Simulation summary

Calculations on K2ReF6 (P-3m1) with AM05 yield a largest on-site spin moment of 2.296 μ_B.

With HSE12s, we obtain for MnS2 (P-3m1) a largest on-site spin moment of 3.723 μ_B. Experimentally, MnS2 (pyrite, Pa-3) has an ordered moment of 5 μB (for Mn).

With r²SCAN, we obtain for AlCuF6 (P-3) (biaxially strained by -2.4% in the (0001) plane, cell otherwise fixed) (remark: doubtful) a largest on-site spin moment of 1.129 μ_B.

With optB86b-vdW, we obtain for In3FeZr2 (P63/mmc) (cell parameters taken from Zr2FeAl3) (remark: doubtful) a largest on-site spin moment of 0.517 μ_B.

Calculations on gaspéite (NiCO3) (under uniaxial strain of +1% in the [1-100] direction) with SCAN (remark: not the ground state) yield a largest on-site spin moment of 1.718 μ_B. Experiment gives NiCO3 (R-3c) an ordered moment of 1.9 μB (for Ni, at 4.5 K, by neutron diffraction, on a powder).

With PBEsol+U, we obtain for MnSO4 (Cmcm) (-2.4% biaxial strain in the (001) plane) a largest on-site spin moment of 4.698 μ_B. In experiments on MnSO4 (Cmcm), the ordered moment is 4.8 μB (for Mn, at 4.2 K, by neutron diffraction, on a polycrystal).

With LDA+U, we obtain for CrCs3O8 (I-42m) a largest on-site spin moment of 1.230 μ_B.

Calculations on VLiBr4 (P2/m) (FM configuration) with LDA yield a largest on-site spin moment of 1.742 μ_B.